triclinic iridium ditelluride [P-1], Sb_{Te} center (site 3 of 5), 1 out of 30 by r2SCAN+SOC (remark: doubtful: it includes the strain energy of another functional's geometry) => energy of substitution 0.2 eV
Ti4GaAlN2 [P-6m2] by BEEF-vdW => N(E) within ~0.2 eV of EF 0.453 states/eV per atom
Se8Ti3Zr [P2/m] by DFT (LDA) => N(E) within ~0.4 eV of EF 0.358 states/eV per atom
LaRu2Ga2B [P4/mmm] by MS-B86bl => N(E) within ~0.4 eV of EF 0.330 states/eV per atom
InMg5Pd [P4/mmm], Hg_{In} center, 1 out of 4 by DFT-HSE06 => N(E) within ~0.4 eV of EF 0.318 states/eV per atom
KLuW2O8 (KLuW) [C2/c] by DFT-r2SCAN => unit-cell parameter a 10.64 Å, unit-cell parameter b 10.25 Å, cell length c 7.484 Å; vs experiment: a = 10.576, b = 10.214, c = 7.487 Å (single crystal, single-crystal X-ray diffraction, on the paper's own axes)
InGa5P3As3 [P3m1], Er substituting for In, 1 in 4 by DFT-PBEsol (remark: doubtful) => total magnetic moment per cell 2.834 μB, largest on-site spin moment 2.633 μB
Au2CuTi [P4/mmm], (110) surface, d_slab = 4.2 Å by DFT-r2SCAN (remark: doubtful) => magnetic moment 0.3 μB/atom